According to r2SCAN meta-GGA, YFe2Ge2 [I4/mmm, no. 139] (ε_biax = +2.25% in the (001) plane, all other strains zero) (remark: doubtful: it relaxed to a cell whose proportions differ from the given one's by over 8%) has an average DOS within approximately ±0.2 eV of the Fermi level of 0.411 states/eV per atom, a spin polarization near the Fermi level of -30.28 %, a largest on-site spin moment of 2.792 μ_B, an E(ε) − E(0) of 13.06 meV per atom and a mean in-plane stress σ∥ (positive = tensile) of 5.362 GPa.
At the r2SCAN meta-GGA level, BaTi2AlO6 [Cm, no. 8] shows an a of 9.153 Å, a unit cell dimension b of 5.615 Å, a cell length c of 5.312 Å, a ρ_calc of 5.299 g cm⁻³, a ⟨dNN⟩ of 1.977 Å and a β (conventional cell) of 125.2 degrees.
According to DFT (PBEsol), Mg6Pd8BiAs [P2/m, no. 10] has a volume per atom of 16.1 Å3/atom.
At the r2SCAN meta-GGA level, MgCd2Zn4Te7 [R3m, no. 160] (+1.5% (0001) biaxial strain) shows a volume per atom of 31.8 Å3/atom.
According to DFT-LDA, TiZr2S5Se [Cm, no. 8] (-2.25% (001) biaxial strain) (remark: doubtful: the gap is so narrow that the bands may be crossed or inverted) has a calculated energy band gap of 0.14 eV.
According to HSE06+D3, C4Br2F6Te [C2/c] (at 3 GPa) has an a of 9.062 Å, a unit cell dimension b of 10.29 Å, a cell length c of 9.007 Å, a ρ_calc of 3.675 g cm⁻³, a ⟨dNN⟩ of 1.580 Å and a min. F–1NN distance of 1.305 Å.
According to r2SCAN meta-GGA, ScIn3S6 [R-3] (-0.5% biaxial strain in the (10-10) plane) has an E(ε) − E(0) of 0.453 meV per atom and a mean in-plane stress σ∥ (positive = tensile) of -0.612 GPa.
According to DFT (PBEsol), herzenbergite (SnS) (remark: doubtful: it relaxed to a cell whose proportions differ from the given one's by over 8%) has a calculated minimum direct band gap of 0.669 eV. Measurements on it find a smallest direct gap of 1.3 eV (alpha-SnS, orthorhombic Pnma, single crystal, 300 K, spectroscopic ellipsometry).